| compound | space group | case | functional | remark | result | measured |
|---|---|---|---|---|---|---|
| Cs3NaMoWO8 | P3m1 | - | vdW-DF3-opt1 | - | calculated smallest direct gap 4.614 eV | - |
| BaAu3B2 | P6/mmm | - | GGA-PBEsol | - | volume 16 Å³/atom | - |
| MgCdZn4Te6 | Pmm2 | - | GGA-PBEsol | - | lowest optical phonon at the zone centre (negative if imaginary) 28.77 cm⁻¹ | - |
| NbPt2 | Immm | ε_biax = -1.6% in the (001) plane | rVV10 | - | calculated band gap 0.0 eV | - |
| Sc2MnRu2Sn | P-3m1 | - | GGA-PBEsol | - | density of states within about 0.2 eV of the Fermi level 0.514 states/eV per atom; spin polarisation near the Fermi level -44.11 %; shear modulus (Hill average) 71.73 GPa; Young's modulus (Hill average) 185.1 GPa; elastic constant C11 250.3 GPa; elastic constant C12 101.7 GPa | - |
| NaLiCdO2 | C2/m | - | r²SCAN | - | volume 13 Å³/atom | - |
| InAl3AsSb3 | R3m | - | rev-vdW-DF2 | - | volume 30 Å³/atom | - |
| MgZn3O4 | P3m1 | +1.5% uniaxial strain along [0001] | GGA-PBEsol | - | calculated smallest direct gap 1.110 eV | Mg0.25Zn0.75O (alloy, wurtzite, P63mc): band gap 3.8 eV (film, 300 K, optical absorption) |
| MgY2HfO6 | R-3 | - | DD-RSH-CAM | - | calculated smallest direct gap 7.281 eV | - |
| Pt3Au6ZnHg2 | Cmm2 | - | HSEsol | - | volume 17 Å³/atom | - |
| Y5InN6 | P2/m | ε_biax = +2.4% in the (010) plane, all other strains zero | HSE | - | calculated band gap 1.6 eV | - |
| PbSi4C3Ge2 | Cm | - | PET-OMAD-S (machine-learned potential) | without LO-TO splitting | highest zone-center phonon 818 cm-1 | - |
| CsKSb2O4 | C2 | - | r²SCAN | - | highest zone-centre vibration of the computed cell 622.5 cm⁻¹; energy of mixing from CsSbO2 and KSbO2 in the C2/c structure 21.21 meV/atom | - |
| GaAsO4 | Cmmm | - | r²SCAN | without LO-TO splitting | highest zone-center phonon 838 cm-1 | - |
| Pt6SnPb5 | R32 | -2.25% biaxial strain in the (0001) plane, other dimensions held | r²SCAN | - | lowest optical phonon at the zone centre (negative if imaginary) 54.46 cm⁻¹ | - |
| LaYV2O8 | I-4m2 | under an applied pressure of 12 GPa | r²SCAN | - | lowest optical phonon at the zone centre (negative if imaginary) -90.23 cm⁻¹; mean electronic relative permittivity 4.105; long-wavelength refractive index (mean over directions) 2.026; birefringence (extraordinary less ordinary index) 0.176 | - |